First-principles data

With DFT-PBE, we obtain for ordered ZrSi0.5Ge0.5 in Pmmm, orthorhombic a V/N of 18.8 A^3/atom.

Calculations on NbAs in I4_1md, tetragonal (under biaxial strain of -1.2% in the (001) plane) with CHGNet 0.3.0 (machine-learned potential) yield a V/N of 17.8 A^3/atom. In experiments on unstrained NbAs (I41md), the volume is 17.39 Å³/atom (diffraction).

With PET-OMat-S (machine-learned potential), we obtain for ordered GeSe0.5Te0.5 in P3m1, trigonal (+0.75% [11-20] uniaxial strain) a V/N of 26.1 A^3/atom.

Calculations on anosovite-type Ta3N5 (under biaxial strain of -3.6% in the (001) plane) with CHGNet 0.3.0+D3(BJ) (machine-learned potential) yield a V/N of 12.5 A^3/atom. Experiment gives unstrained Ta3N5 (Cmcm) a volume of 12.82 Å³/atom (diffraction).

With DFT-PBEsol, we obtain for AlSb in Pa-3, cubic a V/N of 26.6 A^3/atom. In the lab, AlSb (F-43m) shows a volume of 28.86 Å³/atom (diffraction).

Calculations on ZrTaNbSi6 in P2, monoclinic with DFT-PBEsol yield a V/N of 14.9 A^3/atom.

Calculations on tetragonal PbTiO3 in P4mm, tetragonal with BLYP yield a V/N of 14.9 A^3/atom. In experiments on it, the volume is 12.67 Å³/atom (158 K, diffraction).

Calculations on ordered Zr0.5Ti0.5Si2 in C2/m, monoclinic (under biaxial strain of +1% in the (010) plane) with DFT-r2SCAN yield a V/N of 15.7 A^3/atom.

With MACE-MPA-0 (machine-learned potential), we obtain for tetragonal BaTiO3 a V/N of 13.4 A^3/atom. In experiments on BaTiO3 (P4mm), the volume is 12.86 Å³/atom (diffraction).

Calculations on CoSnO3 in R-3, rhombohedral with rigid-ion Morse (force field) yield a V/N of 11.5 A^3/atom.

With PW91, we obtain for SrAl2TiO6 in R32 a V/N of 10.4 A^3/atom.

Calculations on CoNiGeSi in Pm, monoclinic (-1.6% [100] uniaxial strain) with MACE-MPA-0 (machine-learned potential) yield a V/N of 12.5 A^3/atom.

With revTPSS, we obtain for zinc-blende InSb (under biaxial strain of -1.5% in the (001) plane) a V/N of 34.6 A^3/atom. As measured, unstrained InSb (F-43m) has a volume of 34.12 Å³/atom (diffraction).

With LAK, we obtain for SnO2 in P6_422, hexagonal a V/N of 23.2 A^3/atom. When SnO2 (P42/mnm) is measured, the volume is 11.91 Å³/atom (diffraction).

With DFT (LDA), we obtain for Ba2SbTaO6 in Fm-3m, cubic (under 10 GPa) a V/N of 14.0 A^3/atom.

Calculations on PtAl3 in Cmmm, orthorhombic with DFT-PBEsol yield a V/N of 15.0 A^3/atom.

With rev-vdW-DF2, we obtain for W2Sn2SeTe7 in P3m1 a V/N of 26.9 A^3/atom.

Calculations on W in P6_3/mmc, hexagonal with RPBE yield a V/N of 16.7 A^3/atom. Experiment gives W (Im-3m) a volume of 15.85 Å³/atom (298 K, diffraction).

Calculations on ordered GeS0.5Se0.5 in Pmn2_1, orthorhombic with rev-vdW-DF2 yield a V/N of 22.3 A^3/atom.

With optB88-vdW, we obtain for Ba2HfO4 in I4/mmm, tetragonal a V/N of 17.0 A^3/atom.

Calculations on CdSnSi2O7 in C2, monoclinic with DFT-r2SCAN yield a V/N of 11.9 A^3/atom.

With DFT-PBEsol, we obtain for ordered Na0.5Li0.5MnO2 in P2, monoclinic (-2% [001] uniaxial strain) a V/N of 9.8 A^3/atom.

With DFT-PBEsol, we obtain for ordered Ge1.5Si1.5N4 in Pm, monoclinic (under biaxial strain of +0.75% in the (001) plane) a V/N of 11.5 A^3/atom.

Calculations on Ba2MnCdO4 in P4/mmm, tetragonal (under biaxial strain of -2.4% in the (001) plane) with MACE-MPA-0 (machine-learned potential) yield a V/N of 18.2 A^3/atom.